Calculated properties

Q: What does rSCAN give for chalcopyrite AgGaS2(110) (8.2 Å film) (remark: doubtful: it includes the strain energy of another functional's geometry)?
A: The surface energy is 0.45 J/m².

Q: What does HSE06@PBE give for BaSe2(010) in #15 (9.6 Å film)?
A: The calculated smallest direct gap is 1.824 eV.

Q: What does EAM (force field) give for Pt5Au3Ag2 in #1?
A: The volume is 15.6 Å³ per atom.

Q: What does GGA-PBEsol give for a neutral Te-on-Bi antisite (site 2 of 3) in a sheet of Bi3SbSe2Te4 (20-atom cell)?
A: The height between the outermost atoms is 7.351 Å, the mean outward shift of the defect site's first shell of neighbours is -0.078 Å and the largest shift of a host atom is 0.123 Å.

Q: What does vdW-DF-C09 give for CaSn3Se2S2 in #123?
A: The shear modulus (Hill average) is 32.01 GPa and the Young's modulus (Hill average) is 81.26 GPa.

Task: estimate the r2SCAN+D3(BJ) result for H_i (q = 0) in WN in #156 (36-atom cell, N-rich).
Answer: defect formation energy -0.20 eV

Experiment gives undoped MgSiO3 (enstatite, Pbca) a band gap of 8.8 eV (300 K, normal-incidence specular reflectance).
Q: What does GGA-PBE give for Sn_Si in MgSiO3 in #155 (1 in 8)?
A: The calculated widest gap near the Fermi level is 3.861 eV and the calculated gap between filled and empty levels is 3.861 eV.

Task: estimate the TPSS result for Al3In in #221.
Answer: energy of formation 0.16 eV per atom

When Al2O3 (phase not stated) is measured, the electron affinity is 1.35 eV.
Q: What does GGA-PBE give for Al2O3(11-20) in #148 (7.2 Å film)?
A: The electron affinity is 3.59 eV.

Q: What does GGA-PBEsol give for V_Sc (q = 0) (site 1 of 2) in Sc2Y2AlN5 in #160 (30-atom cell)?
A: The mean outward shift of the defect site's first shell of neighbours is 0.163 Å and the largest shift of a host atom is 0.166 Å.

Q: What does PET-OMat-S+D3(BJ) (machine-learned potential) give for HfSeS in #8?
A: The shear modulus (Hill average) is 28.11 GPa, the Young's modulus (Hill average) is 68.19 GPa, the energy of mixing from HfSe2 and HfS2 in the P-3m1 structure is 3.143 meV/atom and the Poisson's ratio (Hill average) is 0.213.

Task: estimate the GGA-PBE result for S_Co (q = 0) in spinel ZnCo2S4 (28-atom cell).
Answer: mean outward shift of the defect site's first shell of neighbours 0.128 Å and largest shift of a host atom 0.132 Å

In the lab, bulk PtAl (cubic chiral B20 (FeSi type), P213) shows a band gap of 0 eV (metallic, no gap).
Q: What does optB88-vdW give for the (110) surface of B2 PtAl in Pm-3m (6.6 Å film)?
A: The calculated band gap is 0.00 eV.

Task: estimate the r2SCAN+SOC result for Sb_Nb in TaNbC2 in #187 (1 in 9).
Answer: density of states within about 0.4 eV of the Fermi level 0.531 states/eV per atom

Task: estimate the GGA-PBE result for W3MoSe5STe2 in #6 (remark: doubtful: it includes the strain energy of another functional's geometry).
Answer: energy of mixing from W3MoS6Te2 and W3MoSe6Te2 in the Pm structure 8.327 meV/atom

Task: estimate the GGA-PBE result for TaNbTe8(100) in #89 (6.5 Å film) (remark: doubtful: it includes the strain energy of another functional's geometry).
Answer: surface energy 0.06 J/m²

Q: What does MACE-MPA-0 (machine-learned potential) give for Sn_Ga (next to 4 P) in Ga3P2As in #156 (1 in 12)?
A: The substitution energy is 1.06 eV.

Q: What does GGA-PBEsol give for a (100) film of RuNi (about 8 Å thick ({111} on the underlying cubic axes), with Co for the outermost Ni)?
A: The net moment is 0.47 μB per atom.

Task: estimate the PBE+D3(BJ) result for HfZrSnSe6 in P312.
Answer: energy of formation -0.95 eV per atom

Task: estimate the rigid-ion Morse (force field) result for Sn2GeSiO8 in Pmmm.
Answer: bulk modulus 254 GPa

Q: What does PET-MAD-S 1.6 (machine-learned potential) give for the (100) surface of CdZn2S2Se in I-4m2 (9.9 Å film)?
A: The surface energy is 0.46 J/m².

Q: What does GGA-PBEsol give for Si_Ge in Mn3Ge in #221 (25% Si)?
A: The lattice constant a is 3.580 Å, the mean distance from the doped site to its 12 nearest neighbours is 2.514 Å and the change in volume per atom is -1.139 %.

Q: What does r²SCAN give for a neutral H interstitial in Hf3Zr2N5 in R-3m (30-atom cell)?
A: The density of states within about 0.4 eV of the Fermi level is 0.288 states/eV per atom.

Q: What does HSE06@PBE give for the (110) surface of CaSeO3 in Pnma (5.2 Å film)?
A: The calculated smallest direct gap is 6.119 eV.